Crystal, Symmetry, Case, experiment, Theory, Result
Sn2GeSi, P3m1, -, -, PBE, cell parameter a 4.322 angstrom; unit-cell edge length c 7.120 angstrom; density ρ 4.876 g/cm^3; average distance from each atom to its closest neighbor 2.645 angstrom
Bi1 Ge1 Mg1 P1, R3m, at 4 GPa, -, PBE, cell parameter a 3.508 angstrom; unit-cell edge length c 27.26 angstrom; density ρ 5.776 g/cm^3; average distance from each atom to its closest neighbor 2.553 angstrom; shortest Mg–neighbor distance in the first coordination shell 2.498 angstrom; maximum distance from Mg to its first-shell neighbors 2.498 angstrom
C2 N3 Ti5, R-3m, -, -, PBEsol, cell parameter a 2.998 angstrom; unit-cell edge length c 36.74 angstrom; density ρ 5.320 g/cm^3; average distance from each atom to its closest neighbor 2.108 angstrom; shortest Ti–neighbor distance in the first coordination shell 2.100 angstrom; maximum distance from Ti to its first-shell neighbors 2.145 angstrom
HfTiS4, P-4m2, -, -, PBE, cell parameter a 4.310 angstrom; unit-cell edge length c 6.300 angstrom; density ρ 5.032 g/cm^3; average distance from each atom to its closest neighbor 2.483 angstrom; shortest Hf–neighbor distance in the first coordination shell 2.512 angstrom; maximum distance from Hf to its first-shell neighbors 2.512 angstrom
palladium cobalt tin antimonide PdCoSn2Sb4, C2/m, -, -, PBE, cell parameter a 13.26 angstrom; unit cell dimension b 9.189 angstrom; unit-cell edge length c 9.309 angstrom; β (conventional cell) 134.3 deg
Bi1 Li2 O6 Sb1, P4/m, -, -, PBE, cell parameter a 5.539 angstrom; unit-cell edge length c 4.059 angstrom; density ρ 5.875 g/cm^3; average distance from each atom to its closest neighbor 2.091 angstrom; shortest Li–neighbor distance in the first coordination shell 2.406 angstrom; maximum distance from Li to its first-shell neighbors 2.406 angstrom
magnesium iron phosphide MgFe6P4, P-6m2, -, -, PBE, cell parameter a 6.575 angstrom; unit-cell edge length c 3.353 angstrom
Mg3B2O6, Pnnm, -, "a = 4.497, b = 5.398, c = 8.416 Å (diffraction, on the paper's own axes), density 3.11 g/cm³ (kotoite)", PBEsol, cell parameter a 4.503 angstrom; unit cell dimension b 5.378 angstrom; unit-cell edge length c 8.426 angstrom; density ρ 3.101 g/cm^3; average distance from each atom to its closest neighbor 1.571 angstrom; shortest B–neighbor distance in the first coordination shell 1.382 angstrom
Al1 B5 P6, P-62m, at 4 GPa, -, PBE+D3(BJ), cell parameter a 5.724 angstrom; unit-cell edge length c 6.216 angstrom; density ρ 2.512 g/cm^3; average distance from each atom to its closest neighbor 1.882 angstrom; shortest P–neighbor distance in the first coordination shell 1.794 angstrom; maximum distance from P to its first-shell neighbors 1.910 angstrom
magnesium gadolinium germanide MgGd2Ge2, P4/mbm, "ε_[001] = +1.5%, uniaxial", "unstrained MgGd2Ge2 (P4/mbm): a = 7.29, c = 4.28 Å (X-ray diffraction)", PBE, cell parameter a 7.315 angstrom; unit-cell edge length c 4.353 angstrom; density ρ 6.902 g/cm^3; average distance from each atom to its closest neighbor 2.799 angstrom; shortest Ge–neighbor distance in the first coordination shell 2.549 angstrom; maximum distance from Ge to its first-shell neighbors 2.549 angstrom
Bi1 P1 Se4, Cmcm, -, -, r2SCAN, cell parameter a 9.169 angstrom; unit cell dimension b 8.053 angstrom; unit-cell edge length c 10.13 angstrom; density ρ 4.938 g/cm^3; average distance from each atom to its closest neighbor 2.292 angstrom
Ge1 Ru4 Si1, P-6m2, -, -, PBE, cell parameter a 4.254 angstrom; unit-cell edge length c 5.300 angstrom; density ρ 10.09 g/cm^3; average distance from each atom to its closest neighbor 2.507 angstrom
In3GaSe3S, P3m1, -, -, r2SCAN+D3(BJ), cell parameter a 3.912 angstrom; unit-cell edge length c 16.63 angstrom; density ρ 5.147 g/cm^3; average distance from each atom to its closest neighbor 2.568 angstrom; shortest In–neighbor distance in the first coordination shell 2.530 angstrom; maximum distance from In to its first-shell neighbors 2.786 angstrom
zinc telluride ZnTe, P6_422, (0001) plane strained biaxially by +0.75%, "unstrained ZnTe (zincblende, F-43m): density 5.64 g/cm³", PBEsol, cell parameter a 4.298 angstrom; unit-cell edge length c 9.513 angstrom; density ρ 6.317 g/cm^3; average distance from each atom to its closest neighbor 2.671 angstrom; shortest Te–neighbor distance in the first coordination shell 2.671 angstrom; maximum distance from Te to its first-shell neighbors 2.671 angstrom
hafnium zirconium nitride HfZr2N3, I4/mmm, -, -, PBE, cell parameter a 3.235 angstrom; unit-cell edge length c 13.74 angstrom; density ρ 9.308 g/cm^3; average distance from each atom to its closest neighbor 2.260 angstrom
PbTiO2S, P4mm, at 20 GPa, -, PBE, cell parameter a 3.829 angstrom; unit-cell edge length c 4.783 angstrom; density ρ 7.558 g/cm^3; average distance from each atom to its closest neighbor 2.123 angstrom; shortest Pb–neighbor distance in the first coordination shell 2.597 angstrom; maximum distance from Pb to its first-shell neighbors 2.597 angstrom
TaVMoO8, Cm, -2% uniaxial strain along [001], -, r2SCAN, cell parameter a 20.00 angstrom; unit cell dimension b 3.744 angstrom; unit-cell edge length c 3.878 angstrom; density ρ 5.212 g/cm^3; average distance from each atom to its closest neighbor 1.785 angstrom; shortest V–neighbor distance in the first coordination shell 1.597 angstrom
In3GaN4, P3m1, +1.5% biaxial strain in the (0001) plane, -, PBEsol, cell parameter a 3.500 angstrom; unit-cell edge length c 11.12 angstrom; density ρ 6.619 g/cm^3; average distance from each atom to its closest neighbor 2.085 angstrom; shortest Ga–neighbor distance in the first coordination shell 1.932 angstrom; maximum distance from Ga to its first-shell neighbors 2.090 angstrom
As1 Ga8 P7, R3, (0001) plane strained biaxially by +2%, -, PBEsol, cell parameter a 9.641 angstrom; unit-cell edge length c 11.45 angstrom; density ρ 4.593 g/cm^3; average distance from each atom to its closest neighbor 2.346 angstrom; shortest P–neighbor distance in the first coordination shell 2.325 angstrom; maximum distance from P to its first-shell neighbors 2.451 angstrom
strontium yttrium iridium carbide SrYIr4C4, F222, -, -, PBEsol, cell parameter a 6.376 angstrom; unit cell dimension b 9.314 angstrom; unit-cell edge length c 9.432 angstrom; density ρ 11.78 g/cm^3; average distance from each atom to its closest neighbor 2.158 angstrom
CaNiSb, I41md, -, -, PBE, cell parameter a 4.305 angstrom; unit-cell edge length c 44.66 angstrom
S3 Se1 Ti1 Zr1, P3m1, -, -, r2SCAN+D3(BJ), cell parameter a 3.576 angstrom; unit-cell edge length c 11.66 angstrom; density ρ 4.040 g/cm^3; average distance from each atom to its closest neighbor 2.516 angstrom; shortest S–neighbor distance in the first coordination shell 2.458 angstrom; maximum distance from S to its first-shell neighbors 2.529 angstrom
Ge1 O2 Sn1, P4/nmm, -, -, rev-vdW-DF2, cell parameter a 3.730 angstrom; unit-cell edge length c 9.278 angstrom; density ρ 5.746 g/cm^3; average distance from each atom to its closest neighbor 2.143 angstrom
YAl2Si2, P-3m1, at 2 GPa, "YAl2Si2 (P-3m1) at ambient pressure: a = 4.195, c = 6.581 Å (powder, X-ray diffraction)", PBEsol, cell parameter a 4.145 angstrom; unit-cell edge length c 6.446 angstrom; density ρ 3.447 g/cm^3; average distance from each atom to its closest neighbor 2.562 angstrom; shortest Al–neighbor distance in the first coordination shell 2.476 angstrom; maximum distance from Al to its first-shell neighbors 2.505 angstrom